KNaV2O6 (C2/c) was studied in r²SCAN+U, where its average volume per atom equals 16.4 Å3/atom. As measured, it has a volume of 15.07 Å³/atom (296 K, diffraction).
Within r2SCAN, Lu<sub>2</sub>MgPt<sub>3</sub> (P6<sub>3</sub>/mmc) (no spin) is found to have an average volume per atom of 18.3 Å3/atom.